hafnium silicate (I41/amd, #141) by the Bethe-Salpeter equation (on r²SCAN's bands) → Bethe-Salpeter binding energy E_b of the first singlet exciton 1.204 eV, exciton singlet–triplet splitting 125.9 meV, energy of the first non-dark singlet exciton relative to the lowest singlet 0.000 meV
F6 Fe1 Tl1 (R-3, #148) by r2SCAN meta-GGA → maximum local magnetic moment 4.02 μB, volume magnetization μ_0M 0.00 T, energy advantage of parallel spin alignment over the best alternative arrangement -13 meV per magnetic atom
Br2 Ca1 I1 Rb1 (P4mm, #99) by r²SCAN+rVV10 → volume per atom 39.4 Å³ per atom
Bi2 O1 Sr3 (Cmcm, #63), (021) facet by r²SCAN+rVV10 (remark: perhaps lowered by a distortion) → surface energy per unit area 0.69 J/m^2
double perovskite Sr2CaUO6 by r2SCAN meta-GGA → elastic shear modulus 52 GPa, Young's modulus 134 GPa
Cd3 Mg1 S4 (P-43m, #215) by PBEsol, with HSE06's band energies → hole momentum relaxation time 15 fs, hole mobility μ_h along the most favorable axis, calculated with full matrix elements 22 cm²/(V s), magnitude of the Seebeck coefficient at a hole concentration of 10¹⁸ cm⁻³ in that model 560 μV/K, valence-band DOS mass m*_DOS based on HSE06 band energies 2.02 m_e, electron weighted mobility μ_w (mobility × DOS mass^(3/2)) 27 cm²/(V s), weighted hole mobility μ(m*_DOS/m_e)^(3/2) 63 cm²/(V s)
Hg1 O2 Pr2 (I4/mmm, #139) by r2SCAN meta-GGA (remark: 4f moments left out) → magnetic moment 0.00 μB/atom
aluminum antimonide, temperature: 900, carriers: electrons, doping: 19 by r²SCAN's bands with HSE06's correction to the gap (with spin-orbit coupling) → calculated energy gap including spin-orbit interaction 1.56 eV; vs experimental value: AlSb (F-43m): band gap 1.6 eV
O4 Pt1 V1 (I41md, #109) by HSE06, on the structure from r²SCAN+U → optical dielectric constant ε_∞ calculated with HSE06 8.11
Ca2GeO4 (Cmc21) by r²SCAN0 → static k value 45.7
Cd1 Ge2 P4 Zn1 (I-4, #82) by r²SCANh, of the electrons alone, at long wavelengths → Δn 0.028, refractive index n 3.152
La1 Mg4 Pd1 (Cmcm, #63), spin-orbit: if heavy by r2SCAN meta-GGA → ω_log (r2SCAN, with any SOC correction) 10.3 meV, r2SCAN London penetration depth λ_L in the clean limit, including any SOC correction 63 nm, r2SCAN superconducting coherence length in the clean limit, including any spin-orbit correction 563 nm, λ × mean-squared phonon energy from r2SCAN (SOC correction included, if any) 105 meV²